First-principles data

| Crystal | Symmetry | System | lab value | Functional | Remark | Result |
|---|---|---|---|---|---|---|
| Pb2TiMoO6 | Fm-3m | on the lattice of Ba2TiMoO6 | - | DFT-PBEsol | doubtful | spin polarization near E$_{F}$ 12.94 %; maximum local spin moment 0.302 μ_B |
| CdF2 | P42/mnm | - | - | PBE+D3(BJ) | doubtful | average nearest-neighbour interatomic distance 2.232 Å; length of lattice vector c 3.555 Å; average Cd-site bond length (2 nearest neighbors) 2.232 Å |
| B2 YRh | Pm$\bar{3}$m, no. 221 | at 4 GPa | YRh (Pm-3m) at ambient pressure: volume = 19.77 Å³/atom (diffraction) | SevenNet-l3i5 (machine-learned potential) | - | volume per atom 19.7 Å^3/atom |
| HfZr4C2N3 | R-3m | - | - | DFT-PBE | - | volume per atom 12.4 Å^3/atom |
| Mg$_{2}$CdHgTe$_{4}$ | Cm, no. 8 | biaxially strained by -1.5% in the (001) plane | - | PBEsol+D3(BJ) | - | calculated smallest direct gap 0.995 eV |
| Ni$_{2}$AgSn | F$\bar{4}$3m, no. 216 | - | - | DFT-PBE | - | mass per unit volume 9.438 g/cm³; average nearest-neighbour interatomic distance 2.699 Å; cell length a 6.232 Å; average Ni-site bond length (8 nearest neighbors) 2.699 Å |
| TaVSe$_{5}$ | I4mm, no. 107 | at 4 GPa | - | rev-vdW-DF2 | - | calculated energy band gap 0.00 eV |
| HfWO4 | P21 | +1.2% uniaxial strain along [100] | - | DFT-r2SCAN | - | volume per atom 10.9 Å^3/atom |